First-principles data

compound & space group & case & functional & remark & bulk modulus [GPa] & measured \\
\hline
Cu4I3Cl & P-43m & - & PET-OMAD-S (machine-learned potential) & - & 50 & - \\
CdCS$_{3}$ & R$\bar{3}$c, rhombohedral & - & SevenNet-l3i5 (machine-learned potential) & - & 47 & - \\
V & Im-3m & - & DFT-PBEsol & - & 198 & bulk modulus = 162 GPa \\
Ag$_{3}$Fe & Pm$\bar{3}$m, cubic & - & EAM (force field) & not the ground state & 132 & - \\
B20 CoSi & P213 & - & DFT-PBEsol & - & 241 & bulk modulus = 207 GPa \\
bcc Na & - & - & DFT-PBEsol & - & 8 & bulk modulus = 6.4 GPa (298 K, isothermal) \\
Ru & - & at 3 GPa & PET-OMAD-S (machine-learned potential) & - & 338 & Ru (P63/mmc) at ambient pressure: bulk modulus = 320.8 GPa (300 K) \\
Mg3TiB8 & P6/mmm & - & PET-OMAD-S (machine-learned potential) & - & 174 & - \\
Pt & - & at 10 GPa & DFT-PBEsol & - & 343 & Pt (fcc, Fm-3m) at ambient pressure: bulk modulus = 276 GPa (298 K, annealed) \\
TiCuAg & P3m1, trigonal & - & DFT-r2SCAN & - & 116 & - \\
Ni$_{2}$AlBe & Fm$\bar{3}$m, cubic & - & DFT-PBEsol & - & 180 & - \\
WNbC & R3m & - & SevenNet-l3i5 (machine-learned potential) & - & 208 & - \\
MoTiGe & P3m1, trigonal & - & PET-OMat-S (machine-learned potential) & - & 121 & - \\
L12 Ir$_{3}$Ti & Pm$\bar{3}$m, cubic & - & DFT-PBEsol & - & 328 & - \\
Sn$_{4}$TeSe$_{3}$ & Pm$\bar{3}$m, cubic & - & DFT-PBEsol & - & 55 & - \\
Al$_{2}$Ta$_{3}$HfC$_{2}$ & P3m1, trigonal & - & DFT-r2SCAN & - & 192 & - \\
AlB2-type TiB$_{2}$ & P6/mmm, hexagonal & - & DFT-PBEsol & - & 265 & bulk modulus = 244 GPa \\
MoZr2C2N & P3m1 & - & PET-OMAD-S (machine-learned potential) & - & 256 & - \\
Rh$_{3}$Cu & Pm$\bar{3}$m, cubic & - & DFT-PBEsol & - & 255 & - \\
Li$_{2}$GeN$_{2}$ & I4/mmm, tetragonal & - & PET-MAD-S 1.6 (machine-learned potential) & - & 45 & - \\
Cd$_{2}$SSe & P$\bar{6}$m2, hexagonal & - & DFT-PBEsol & - & 76 & - \\
CuLi$_{2}$As & P6$_{3}$/mmc, hexagonal & - & PET-OMAD-S (machine-learned potential) & - & 54 & - \\
AlScN$_{2}$ & C2/m, monoclinic & - & PET-OMAD-S (machine-learned potential) & - & 180 & - \\
ZnBe$_{3}$Se$_{4}$ & P$\bar{4}$3m, cubic & - & DFT-PBEsol & - & 76 & - \\
InB$_{3}$N$_{4}$ & P$\bar{4}$3m, cubic & biaxially strained by +1.5% in the (001) plane & DFT-PBEsol & - & 259 & - \\
Co$_{2}$RhTa & P4/mmm, tetragonal & - & DFT-PBEsol & - & 278 & - \\
TaHfC$_{2}$ & P4/mmm, tetragonal & - & DFT-PBEsol & - & 297 & - \\
xenotime YPO4 & I41/amd & - & PET-OMAD-S (machine-learned potential) & - & 143 & bulk modulus = 149 GPa (zircon, 300 K, synchrotron powder XRD) \\
NbVC & P3m1, trigonal & same cell size and shape as TaNbC & PET-OMAD-S (machine-learned potential) & - & 120 & - \\
Mg2AgAu & P4/mmm & - & PET-OMAD-S (machine-learned potential) & - & 77 & - \\
GaCu$_{2}$Ti & Fm$\bar{3}$m, cubic & - & PET-OMAD-S (machine-learned potential) & - & 132 & - \\
rock-salt HfC & - & at 4 GPa & DFT-PBEsol & - & 271 & HfC (Fm-3m) at ambient pressure: bulk modulus = 241 GPa (298 K) \\